Simulation summary

Formula	Space group	Theory	Mean atomic volume [Å3/atom]	experiment
Co2Si-type Ni₂Ge	-	DFT-PBE	12	-
YLuCl₆ (yttrium lutetium chloride)	C2, No. 5	r²SCAN+D3(BJ)-ATM	30	-
RuNi	P4/mmm	DFT (r2SCAN)	12	-
MgSiN₂	R3m, No. 160	SevenNet-0 (machine-learned potential)	11	-
LaLuTa₂O₈ (lanthanum lutetium tantalum oxide)	P2, No. 3	BLYP	14	-
CeRuPO	P4/nmm, No. 129	DFT-PBEsol	15	-
beta-SiC	-	MS2	10	volume 10.35 Å³/atom (diffraction)
In₂O₃ (indium oxide)	C2/m, No. 12	DFT-PBEsol	13	In2O3 (R-3c): volume 12.61 Å³/atom (diffraction)
Al₃In intermetallic	Pm-3m, No. 221	DFT-PBEsol	19	-
TiTaC₂ (titanium tantalum carbide)	P2/m, No. 10	PET-OMAD-S (machine-learned potential)	10	-
AlGa₃N₄ (aluminum gallium nitride)	Cm, No. 8	DFT-PBEsol	11	-
Ge2Sb2Se2Te3	Cm	SevenNet-0 (machine-learned potential)	31	-
TaW₂ intermetallic	Fmmm, No. 69	DFT-PBE	17	-
Rb₂SnF₆ (rubidium tin fluoride)	P-3m1, No. 164	PET-MAD-S 1.6 (machine-learned potential)	17	-
Si₃Ge	P-4m2, No. 115	GFN1-xTB (tight binding)	23	-
ZrO2	Pca21	SevenNet-l3i5+D3(BJ) (machine-learned potential)	12	volume 11.28 Å³/atom (diffraction)
fcc Ti	-	RPBE	18	Ti (P63/mmc): volume 17.64 Å³/atom (diffraction)
NbW₂ZrSi₄ (niobium tungsten zirconium silicide)	Pm, No. 6	PET-OMat-S (machine-learned potential)	15	-
orthorhombic CsPbBr3	Pnma	AM05	39	volume 39.83 Å³/atom (diffraction)
Mo₃InSe₃ (molybdenum indium selenide)	P6₃/m, No. 176	MACE-MPA-0 (machine-learned potential)	23	-
Ga₄PN₃	P-43m, No. 215	DFT-PBEsol	13	-
TaNbCN	Cm	MACE-MPA-0 (machine-learned potential)	11	-
SnGeSc₂Te₅	Cm, No. 8	DFT-PBE	31	-
GaBP₂	R3m, No. 160	PET-OMAD-S (machine-learned potential)	16	-